YScO3 [Imma] (at 15 GPa) was studied in r²SCAN+D3(BJ)-ATM (remark: without LO-TO splitting), where its highest-frequency Γ mode without LO–TO splitting equals 791 cm^-1.
Ca2CdO3 [#164] (constrained to the Ca2MgO3 lattice) was studied in r2SCAN (remark: without LO-TO splitting), where its highest-frequency Γ mode without LO–TO splitting equals 568 cm^-1.
ScTiInAl [#139] was studied in PET-OMat-S (machine-learned potential) (remark: without LO-TO splitting), where its highest-frequency Γ mode without LO–TO splitting equals 290 cm^-1.
Within PBEsol, MgHf3O4 [#221] (remark: without LO-TO splitting) is found to have a highest-frequency Γ mode without LO–TO splitting of 382 cm^-1.
ScInGaAl [#47] was studied in SevenNet-l3i5 (machine-learned potential) (remark: without LO-TO splitting), where its highest-frequency Γ mode without LO–TO splitting equals 217 cm^-1.
Within r²SCAN+D3(BJ), ordered SbSeBr0.25Cl0.75 [#156] (-3.6% [1-100] uniaxial strain, lateral dimensions fixed) (remark: without LO-TO splitting) is found to have a highest-frequency Γ mode without LO–TO splitting of 232 cm^-1.
RbIn2 [Imma] was studied in PBEsol (remark: without LO-TO splitting), where its highest-frequency Γ mode without LO–TO splitting equals 119 cm^-1.
CsMgBr3 [P63/mmc] (on the lattice of CsMgI3) was studied in PET-OMat-S (machine-learned potential) (remark: without LO-TO splitting), where its highest-frequency Γ mode without LO–TO splitting equals 263 cm^-1.
FrNiH [Cmcm] was studied in HSE06 (remark: without LO-TO splitting), where its highest-frequency Γ mode without LO–TO splitting equals 1558 cm^-1.
KClF2 [#194] was studied in PBEsol (remark: without LO-TO splitting), where its highest-frequency Γ mode without LO–TO splitting equals 589 cm^-1.
Within PBEsol, V4Mo3 [#166] (remark: without LO-TO splitting) is found to have a highest-frequency Γ mode without LO–TO splitting of 288 cm^-1.
Within PBEsol+D3(BJ), BeS [#164] (-1% (0001) biaxial strain) (remark: without LO-TO splitting) is found to have a highest-frequency Γ mode without LO–TO splitting of 630 cm^-1.
MgAl2Se4 [Fd-3m] was studied in MACE-MPA-0 (machine-learned potential) (remark: without LO-TO splitting), where its highest-frequency Γ mode without LO–TO splitting equals 358 cm^-1.
HgZn5Se2Te4 [#156] was studied in r2SCAN (remark: without LO-TO splitting), where its highest-frequency Γ mode without LO–TO splitting equals 227 cm^-1.
Within r²SCAN+D3(BJ)-ATM, Th2NAsO [#156] (+1% (0001) biaxial strain) (remark: without LO-TO splitting) is found to have a highest-frequency Γ mode without LO–TO splitting of 495 cm^-1.
CuH4WNS4 [#82] was studied in MACE-MPA-0+D3(BJ) (machine-learned potential) (remark: without LO-TO splitting), where its highest-frequency Γ mode without LO–TO splitting equals 3277 cm^-1.
Within rVV10, TlGaSSe [P63mc] (remark: without LO-TO splitting) is found to have a highest-frequency Γ mode without LO–TO splitting of 267 cm^-1.
Within r2SCAN, Ti3MoN2 [#74] (constrained to the HfTi3N2 lattice) (remark: without LO-TO splitting) is found to have a highest-frequency Γ mode without LO–TO splitting of 556 cm^-1.
Within WC, HgZn5S3Se3 [#156] (remark: without LO-TO splitting) is found to have a highest-frequency Γ mode without LO–TO splitting of 341 cm^-1.
NbWAsP [#44] was studied in PET-OMat-S (machine-learned potential) (remark: without LO-TO splitting), where its highest-frequency Γ mode without LO–TO splitting equals 376 cm^-1.
Within MACE-MPA-0 (machine-learned potential), MnRh2Al3 [#123] (+3% biaxial (110) strain at constant perpendicular cell length) (remark: without LO-TO splitting) is found to have a highest-frequency Γ mode without LO–TO splitting of 312 cm^-1.
RbTlI2O6 [#6] was studied in PBEsol (remark: without LO-TO splitting), where its highest-frequency Γ mode without LO–TO splitting equals 760 cm^-1.
NiCo2Pt [#123] was studied in HISS (remark: without LO-TO splitting), where its highest-frequency Γ mode without LO–TO splitting equals 245 cm^-1.
Within SevenNet-l3i5 (machine-learned potential), BeZnHgTe3 [#9] (remark: without LO-TO splitting) is found to have a highest-frequency Γ mode without LO–TO splitting of 375 cm^-1.
Within HSE06, cubic perovskite SrFeO3 [Pm-3m] (+3% biaxial strain in the (110) plane) (remark: without LO-TO splitting) is found to have a highest-frequency Γ mode without LO–TO splitting of 520 cm^-1. Measurements on unstrained SrFeO3 (cubic perovskite, Pm-3m) find a highest zone-centre phonon of 559 cm⁻¹ (300 K, far-infrared ellipsometry).
Ag3PS4 [#31] (+0.5% (001) biaxial strain) was studied in PBEsol (remark: without LO-TO splitting), where its highest-frequency Γ mode without LO–TO splitting equals 518 cm^-1.
Within PBEsol, Ca2InSbO6 [#12] (remark: without LO-TO splitting) is found to have a highest-frequency Γ mode without LO–TO splitting of 714 cm^-1.
SrCdSbH [#156] was studied in PBEsol (remark: without LO-TO splitting), where its highest-frequency Γ mode without LO–TO splitting equals 1159 cm^-1.
InP2O4Br [#123] was studied in HSE06 (remark: without LO-TO splitting), where its highest-frequency Γ mode without LO–TO splitting equals 641 cm^-1.
Within r2SCAN, ordered Si0.25Ge0.75 [#160] (+3% (0001) biaxial strain) (remark: without LO-TO splitting) is found to have a highest-frequency Γ mode without LO–TO splitting of 395 cm^-1.
Within MACE-MPA-0 (machine-learned potential), SrLaCu [#63] (remark: doubtful: it relaxed to a cell whose proportions differ from the given one's by over 8%; without LO-TO splitting) is found to have a highest-frequency Γ mode without LO–TO splitting of 144 cm^-1.
Within r2SCAN, Na2TaBiO6 [#146] (+1.6% biaxial (0001) strain at constant perpendicular cell length) (remark: without LO-TO splitting) is found to have a highest-frequency Γ mode without LO–TO splitting of 801 cm^-1.